First-principles data

orthorhombic PtSe2 (No. 58) by PET-OMat-S (machine-learned potential) -> V/N 21 Å3/atom; vs experiment: PtSe2 (P-3m1): volume 20.18 Å³/atom (diffraction)
orthorhombic AlBa3GeSn2 (No. 44), -4.5% strain along [100], no Poisson relaxation by DFT (PBEsol) -> near-Fermi-level density of states (DOS, window half-width ≈ 0.2 eV) 0.521 states/eV per atom, E_strain 16.31 meV atom⁻¹, stress along the uniaxial loading direction (positive for tension) -3.610 GPa
Sc8Si4TeSe3 (R-3m) by r2SCAN meta-GGA -> shear modulus (VRH average) 47.10 GPa, VRH Young's modulus 117.3 GPa, elastic stiffness constant C11 131.7 GPa, elastic stiffness constant C12 44.02 GPa, elastic stiffness constant C13 51.45 GPa, elastic stiffness constant C33 134.3 GPa
Ba7In3O2 (Cmmm) by SevenNet-l3i5 (machine-learned potential) (remark: without LO-TO splitting) -> highest-frequency Γ mode without LO–TO splitting 161 cm⁻¹
triclinic C16H11IO (No. 1), at 1 GPa by HSE06+D3(BJ) -> calculated VBM–CBM gap 2.8 eV
monoclinic GeO8Ti2Zr (No. 8), at 5 GPa by HSEsol -> calculated lowest direct band-gap energy E_dir 4.519 eV
tetragonal CaGe2PdPt (No. 119) by HSE06 hybrid DFT -> calculated VBM–CBM gap 0.0 eV
monoclinic NbPtTaTe6 (No. 8) by mBEEF (remark: doubtful: it includes the strain energy of another functional's geometry) -> formation energy from the elements -0.4 eV/atom
D1a MoNi4 by SevenNet-0 (machine-learned potential) -> shear modulus (VRH average) 56.10 GPa, VRH Young's modulus 154.9 GPa, elastic stiffness constant C11 275.3 GPa, elastic stiffness constant C12 180.5 GPa, elastic stiffness constant C13 197.3 GPa, elastic stiffness constant C33 246.3 GPa; vs experiment: Ni0.8Mo0.2 (alloy, Fm-3m): Young's modulus 189 GPa (film, electrodeposited, 29 wt% Mo, about 6 nm grains, nanoindentation)
cubic Cs2F6NaZn (No. 225), (111)-plane biaxial strain: +1% by TASK (remark: doubtful: the average over energy may be far from the value at the Fermi level itself, and can even change the other way) -> near-Fermi-level density of states (DOS, window half-width ≈ 0.2 eV) 0.977 states/eV per atom
O (I4/mmm) by vdW-DF2 -> near-Fermi-level density of states (DOS, window half-width ≈ 0.2 eV) 0.485 states/eV per atom, avg. Fermi velocity v_F 4.624 10⁵ m/s
Li7TaO6 (R3), +0.5% biaxial strain in the (10-10) plane by HSE06 hybrid DFT (remark: doubtful) -> conduction-band effective mass 2.41 m_e
monoclinic MnMoO4 (No. 15) by rVV10 (remark: not the ground state) -> conduction-band effective mass 1.82 m_e
tetragonal Ba2CoLiN (No. 123) by r²SCAN+rVV10 -> formation energy from the elements -0.2 eV/atom
NaSrTiNbO6 (F-43m) by DFT (PBEsol) -> formation energy from the elements -2.9 eV/atom
Ca4In4AsP3 (Pm) by SG4 -> near-Fermi-level density of states (DOS, window half-width ≈ 0.4 eV) 0.256 states/eV per atom
tetragonal AlIn2N4Y (No. 123) by r²SCAN0 -> calculated lowest direct band-gap energy E_dir 2.427 eV
tetragonal IrRu3Si5W (No. 99) by r2SCAN meta-GGA -> V/N 13 Å3/atom
rhombohedral NiPd4 (No. 166), magnetic moments reversed on every other (11-20) plane by DFT (PBEsol) -> near-Fermi-level density of states (DOS, window half-width ≈ 0.4 eV) 1.761 states/eV per atom, max. atomic spin moment m_s 0.680 μB, total energy relative to the FM-initialised calculation 71.88 meV per Ni atom
CaHgPH (R-3m) by AM05 (remark: doubtful: it includes the strain energy of another functional's geometry) -> formation energy from the elements -0.6 eV/atom
C4H10Se (P1), on the lattice of C4H10S by HSE06+D3(BJ) -> calculated lowest direct band-gap energy E_dir 4.423 eV, hole conductivity effective mass (directional harmonic mean) 3.016 m_e
Li7Ag2 (P-31m) by MACE-MPA-0 (machine-learned potential) -> elastic stiffness constant C44 8.31 GPa, polycrystalline Poisson's ratio ν (Hill average) 0.357, longitudinal sound speed in the polycrystalline material 3.681 km s⁻¹, transverse acoustic velocity v_T in polycrystalline form 1.736 km s⁻¹, θ_D from elastic constants 222.9 K
tetragonal CuLaOTe (No. 129) by r2SCAN meta-GGA (remark: without LO-TO splitting) -> highest-frequency Γ mode without LO–TO splitting 409 cm⁻¹
monoclinic Al2GaN6Sc3 (No. 8), [001] axis strained uniaxially by +0.8% by r2SCAN meta-GGA -> a-axis lattice constant 11.39 Å, b 3.346 Å, unit-cell edge length c 7.759 Å, ρ_calc 3.872 g/cm3, ⟨d_NN⟩ 1.965 Å, shortest Sc–X distance (X in the first shell) 2.033 Å